Simulation summary

Calculations on AuAg₉InSn (#99) (+1% uniaxial strain along [001]) with PBE yield a volume of 18.9 Å³ per atom. Calculations on 1T-hafnium diselenide (#164) (-1% uniaxial strain along [11-20]) with LDA yield a volume of 23.1 Å³ per atom. Calculations on Fe₂PtCo (#47) with MACE-MPA-0 (machine-learned potential) yield a volume of 12.9 Å³ per atom. Calculations on Zr2TaNb2N5 (Imm2) (+2% uniaxial strain along [100]) with PBE yield a volume of 11.4 Å³ per atom. With PET-MAD-S 1.6 (machine-learned potential), we obtain for AlInGa₂Sb₄ (#115) (-0.5% biaxial strain in the (100) plane) a volume of 30.3 Å³ per atom. Calculations on Cd₃Hg₂S₃Se₂ (#160) (-0.5% biaxial strain in the (0001) plane) with PBEsol+D3 yield a volume of 25.1 Å³ per atom. Calculations on L12 PtFe3 (Pm-3m) with PBE yield a volume of 13.0 Å³ per atom. When PtFe3 (Pm-3m) is measured, the volume is 14.49 Å³/atom (diffraction). Calculations on Be₁₂Pt (#139) with r2SCAN yield a volume of 8.4 Å³ per atom. With PET-OMat-S (machine-learned potential), we obtain for CoNiSi₄ (#166) (+1.5% uniaxial strain along [0001]) a volume of 13.0 Å³ per atom. Calculations on C (Fd-3m) (-1% uniaxial strain along [001]) with MACE-MPA-0 (machine-learned potential) yield a volume of 5.7 Å³ per atom. Measurements on unstrained C (Fd-3m) find a volume of 5.67 Å³/atom (293 K, diffraction). Calculations on Co₃NiCu₄ (#5) (+1% biaxial strain in the (100) plane) with PBEsol yield a volume of 11.0 Å³ per atom. Calculations on Sn₃GeO₈ (#65) with rigid-ion Morse (force field) yield a volume of 11.3 Å³ per atom. With GFN1-xTB (tight binding), we obtain for Ga₅AlN₆ (#146) (-1.6% uniaxial strain along [0001]) a volume of 12.7 Å³ per atom. With rev-vdW-DF2, we obtain for SnBi₂Sb₂Te₇ (#156) a volume of 33.4 Å³ per atom. With RPBE, we obtain for Na2PO8Cl (P3) (-3% uniaxial strain along [0001]) (remark: doubtful: it relaxed to a cell whose proportions differ from the given one's by over 8%) a volume of 24.3 Å³ per atom. With r2SCAN, we obtain for lead zirconate (#38) a volume of 14.7 Å³ per atom. Experiment gives it a volume of 14.36 Å³/atom (diffraction). With LDA, we obtain for cubic antiperovskite Ca₃NP a volume of 19.7 Å³ per atom. As measured, Ca3NP (Pm-3m) has a volume of 21.16 Å³/atom (diffraction). Calculations on AgTaO3 (Pm-3m) with PET-MAD-S 1.6 (machine-learned potential) yield a volume of 12.4 Å³ per atom. When AgTaO3 (R3c) is measured, the volume is 12.10 Å³/atom (diffraction). With LAK, we obtain for Al (Fm-3m) a volume of 15.8 Å³ per atom. Experiment gives it a volume of 16.41 Å³/atom (diffraction). With PBEsol, we obtain for WMoO₆ (#103) (-2% biaxial strain in the (110) plane) a volume of 12.8 Å³ per atom. Calculations on SnSi₅Ge₆ (#156) (-3% biaxial strain in the (0001) plane) with PBEsol yield a volume of 21.4 Å³ per atom. Calculations on magnesium peroxide (#136) with RPBE yield a volume of 12.2 Å³ per atom. With PBE, we obtain for HgZnTe₂ (#156) a volume of 33.0 Å³ per atom. Calculations on Pb₅Se₂Te₃ (#166) with PBEsol yield a volume of 31.3 Å³ per atom. With MACE-MPA-0 (machine-learned potential), we obtain for Ni₃Cu₃Sn₂ (#166) (at 10 GPa) a volume of 12.8 Å³ per atom. With PBEsol, we obtain for Cd₆S₄SeTe (#156) a volume of 26.8 Å³ per atom. With rigid-ion Morse (force field), we obtain for TiSi₂O₆ (#5) (-1.5% biaxial strain in the (001) plane) a volume of 14.0 Å³ per atom. With PET-OMat-S (machine-learned potential), we obtain for SnC₈Si (#1) a volume of 8.3 Å³ per atom. Calculations on iron phosphate-II (spins alternating (001) planes) with r2SCAN yield a volume of 10.8 Å³ per atom. As measured, FePO4 (P3121) has a volume of 13.94 Å³/atom (diffraction). Calculations on TaC (P63/mmc) with MACE-MPA-0 (machine-learned potential) yield a volume of 13.1 Å³ per atom. Experiment gives TaC (Fm-3m) a volume of 11.04 Å³/atom (diffraction). With rev-vdW-DF2, we obtain for HgSnSb₂Te₅ (#156) a volume of 31.4 Å³ per atom. Calculations on wurtzite zinc sulfide with PBE yield a volume of 20.2 Å³ per atom. In experiments on it, the volume is 19.81 Å³/atom (diffraction).